Simulation summary

GGA-PBEsol gives PbS (P21/m) a mean atomic volume of 29 Å3/atom. When PbS (Fm-3m) is measured, the volume is 25.86 Å³/atom (120 K, diffraction). G0W0+BSE predicts that TiSiO₄ (I4̄, tetragonal) (+1.5% isotropic strain within the (001) plane) has an E_b^exc of the direct-exciton ground state of 2.291 eV, a lowest optically allowed excitonic transition energy of 5.896 eV and a refractive index at 589 nm including excitonic effects of 1.601. r²SCAN predicts that Rh2CuInB (P4/mmm) has a density of states within about 0.2 eV of the Fermi energy of 0.244 states/eV per atom, a directionally averaged bare plasma frequency of 4.625 eV, an in-plane Drude plasma frequency of 3.954 eV, a free-carrier plasma energy in the c direction of 5.736 eV, a bulk resistivity × MFP, directional mean of 15.92 10⁻¹⁶ Ω m² and a basal-plane ρλ of 21.70 10⁻¹⁶ Ω m². GGA-PBEsol predicts that Cu₂SiSe₃ (Cmc2₁, orthorhombic) has an aggregate shear-wave velocity V_S of 2.400 km/s and a Θ_D (elastic) of 293.5 K. r²SCAN predicts that PtTe2 (P-3m1) (-0.8% biaxial strain in the (0001) plane) has a softest optical mode frequency at q = 0 (negative if unstable) of 114.9 1/cm. GGA-PBEsol predicts that Al₄CO₄ (Cmc2₁, orthorhombic) (-1% strain applied along the [010] axis) has a strain energy of 0.461 meV per atom and an axial stress under uniaxial loading (tensile positive) of -1.179 GPa. GGA-PBEsol gives BaZnGa₃ (I4̄m2, tetragonal) a softest optical mode frequency at q = 0 (negative if unstable) of 59.10 1/cm. r²SCAN predicts that GeTiO4 (Cc) (-1% biaxial strain in the (100) plane) has a softest optical mode frequency at q = 0 (negative if unstable) of 23.48 1/cm. r2SCAN+D3(BJ) predicts that ZrSnSe4 (P2/m) has a density of states within about 0.2 eV of the Fermi energy of 0.164 states/eV per atom. r²SCAN gives InAl₂NP₂ (P3m1, trigonal) (P = 16 GPa) a calculated minimum vertical band gap of 0.741 eV. PBEsol+DMFT predicts that D022 NbAl3 (I4/mmm) has a max. long-lived d moment (PM state) of 0.048 μ_B, a largest equal-time local magnetic moment of any d shell of 1.700 μ_B and a quasiparticle mass enhancement factor m*/m_b of 1.084. HSE predicts that ordered Cs₂Sr₂As₀.₅P₀.₅Bi (I4mm, tetragonal) has a calculated band gap E_g of 1.5 eV.